CuFeOTe in No. 129 (biaxially strained by +1.2% in the (001) plane) was studied in rev-vdW-DF2, where its calculated bandgap energy equals 0.00 eV.
B2 TiRu in Pm-3m (-2.4% biaxial strain in the (001) plane) was studied in DFT (r2SCAN), where its volume equals 14.0 A^3/atom. In the lab, unstrained TiRu (Pm-3m) shows a volume of 14.47 Å³/atom (diffraction).
TaTi3Si3Ge in No. 6 was studied in PET-OMat-S (machine-learned potential), where its lowest zone-center optical phonon frequency (negative if imaginary) equals 122.3 1/cm.
zincblende gallium antimonide was studied in r2SCAN+SOC (remark: without LO-TO splitting), where its ω_max(Γ) equals 223 1/cm. In experiments on it, the highest zone-centre phonon is 225.6 cm⁻¹ (zinc blende, Raman scattering).
Within DFT (PBEsol), W3MoO12 in No. 107 (biaxially strained by -1.2% in the (001) plane) is found to have a perpendicular strain ε_⊥ along the (001) normal of 1.182 %.
Within DFT (PBE), La2NP in No. 166 (+1% biaxial strain in (0001), no Poisson relaxation) (remark: doubtful) is found to have an electronic DOS in a window of about ±0.2 eV centered on the Fermi energy of 0.090 states/eV per atom.
Within PBE0@PBE, MoSeTe in No. 164 (biaxially strained by +1.2% in the (0001) plane) is found to have a calculated bandgap energy of 1.50 eV.
Within DFT (LDA), silver nitrite in No. 44 (-1.2% uniaxial deformation along [100]) is found to have a volume of 12.1 A^3/atom. In the lab, unstrained AgNO2 (Imm2) shows a volume of 14.10 Å³/atom (diffraction).
Within DFT (PBEsol), AgCuPdAl in F-43m (on the lattice of AgCuPdSn) is found to have a bulk modulus K of 78 GPa.
Within DFT (r2SCAN), W3ReS4Se4 in No. 156 (under 4 GPa) is found to have an electronic DOS in a window of about ±0.4 eV centered on the Fermi energy of 0.218 states/eV per atom.
Within DFT (PBE), Ca2TiNbO6 in No. 123 is found to have an electronic DOS in a window of about ±0.2 eV centered on the Fermi energy of 0.194 states/eV per atom.
Within DFT (PBEsol), a 2D form of antimony selenide (uniaxial strain ε_xx = +2%, x ∥ shortest lattice vector) is found to have an ionization energy of 5.26 eV.
Within hybrid DFT (HSE06), a 2D form of HfSTe (remark: doubtful) is found to have an ionization energy of 4.73 eV.
Within PET-OMat-S (machine-learned potential), C2Ge5Si5 in No. 156 is found to have a lowest zone-center optical phonon frequency (negative if imaginary) of 45.02 1/cm.
B2 ScRu in No. 221 (under 8 GPa) was studied in DFT (PBE), where its electronic DOS in a window of about ±0.2 eV centered on the Fermi energy equals 0.877 states/eV per atom and its average v_F equals 5.335 10⁵ m/s.
Nb2MoN3 in No. 187 was studied in hybrid DFT (HSE06), where its calculated bandgap energy equals 0.00 eV.